First-principles data

According to DFT (PBE), ZB GaAs (-0.75% biaxial strain in the (001) plane) has an average volume per atom of 23.5 Å³ per atom. As measured, unstrained GaAs (F-43m) has a volume of 22.59 Å³/atom (diffraction).
According to DFT (PBEsol), HfNiGeSi in Pmn21 has an average volume per atom of 14.7 Å³ per atom.
At the DFT (PBEsol) level, SnZnO2 in C2/m shows an average volume per atom of 12.9 Å³ per atom.
At the r2SCAN meta-GGA level, Ga₈CuSc₂ in P4/mmm shows an average volume per atom of 16.7 Å³ per atom.
At the PBE+U level, V₂YSbO₆ in R3 shows an average volume per atom of 12.6 Å³ per atom.
According to DFT-LDA, MnCrSe₂ in P-3m1 (at 10 GPa) (remark: not the ground state) has an average volume per atom of 15.1 Å³ per atom.
At the MACE-MPA-0 (machine-learned potential) level, GeSi₃ in Cmcm shows an average volume per atom of 21.1 Å³ per atom.
At the PBE+D3(BJ) level, Ag7In3 in P3m1 (-1.5% biaxial strain in the (0001) plane) shows an average volume per atom of 18.8 Å³ per atom.
At the DFT (PBEsol) level, Si2C in P3m1 (at 4 GPa) shows an average volume per atom of 12.3 Å³ per atom.
At the PET-OMat-S (machine-learned potential) level, Hf₂GeSi₃ in C2 shows an average volume per atom of 16.7 Å³ per atom.
At the PET-MAD-S 1.6 (machine-learned potential) level, MoWCSi in P3m1 (+1% biaxial strain in the (0001) plane) shows an average volume per atom of 12.6 Å³ per atom.
According to PET-MAD-S 1.6 (machine-learned potential), AlGa₂InSb₄ in Cm has an average volume per atom of 30.6 Å³ per atom.
At the PET-OMAD-S (machine-learned potential) level, Sn5Sb in Cm shows an average volume per atom of 27.1 Å³ per atom.
According to DFT (PBEsol), In₃SbAs₂ in P3m1 has an average volume per atom of 30.3 Å³ per atom.
According to PET-OMat-S (machine-learned potential), AlGaIn₂N₄ in Pm has an average volume per atom of 13.4 Å³ per atom.
According to PET-OMat-S (machine-learned potential), Cs4RhCuC4 in P-3m1 (+4.5% biaxial strain in the (11-20) plane) has an average volume per atom of 30.9 Å³ per atom.
According to DFT (PBE), RbC₈ in Fddd (-1.2% uniaxial strain along [010]) has an average volume per atom of 13.4 Å³ per atom.
At the PET-OMat-S (machine-learned potential) level, Pb₆Se₃TeS₂ in P2 shows an average volume per atom of 30.2 Å³ per atom.
At the PET-MAD-S 1.6 (machine-learned potential) level, ZrC in P6₃mc (-2% biaxial strain in the (0001) plane) shows an average volume per atom of 16.2 Å³ per atom. In experiments on unstrained ZrC (Fm-3m), the volume is 12.98 Å³/atom (298 K, diffraction).
At the DFT (PBE) level, SnPb₂Se₂Te in P3m1 (at 1.5 GPa) shows an average volume per atom of 30.0 Å³ per atom.
According to DFT (PBE), Al₃GaAs₄ in Amm2 (+2.4% biaxial strain in the (100) plane) has an average volume per atom of 24.6 Å³ per atom.
At the r2SCAN+D3(BJ) level, SiH in P-3m1 (-1% biaxial strain in the (0001) plane) shows an average volume per atom of 15.8 Å³ per atom. Measurements on unstrained SiH (P-3m1) find a volume of 17.15 Å³/atom (diffraction).
According to r2SCAN meta-GGA, Ga₂Sc₃N₅ in I4/mmm has an average volume per atom of 10.7 Å³ per atom.
At the PET-MAD-S 1.6 (machine-learned potential) level, MoWO₄ in I-4m2 (at 5 GPa) shows an average volume per atom of 10.5 Å³ per atom.
At the PET-OMAD-S (machine-learned potential) level, Ca₃AsPO₈ in R3m (+3% uniaxial strain along [11-20]) shows an average volume per atom of 12.2 Å³ per atom.
According to DFT (PBEsol), In₅GaP₃As₃ in P3m1 has an average volume per atom of 25.9 Å³ per atom.
According to CHGNet 0.3.0 (machine-learned potential), HfZrO4 in P-4m2 has an average volume per atom of 11.5 Å³ per atom.
According to r2SCAN meta-GGA, Sn₃La₅ in P6₃/mcm has an average volume per atom of 34.7 Å³ per atom.
According to DFT (PBE), InCuSnBi in P3m1 has an average volume per atom of 26.1 Å³ per atom.
According to DFT (PBEsol), Ni₃PdCo₃Fe in P-4m2 (-2.4% uniaxial strain along [001]) has an average volume per atom of 11.0 Å³ per atom.
At the PET-OMAD-S (machine-learned potential) level, TiWCN in R3m (at 3 GPa) shows an average volume per atom of 9.8 Å³ per atom.
According to PBE+D3(BJ), VSSe in P3m1 (-0.8% biaxial strain in the (0001) plane) has an average volume per atom of 17.2 Å³ per atom.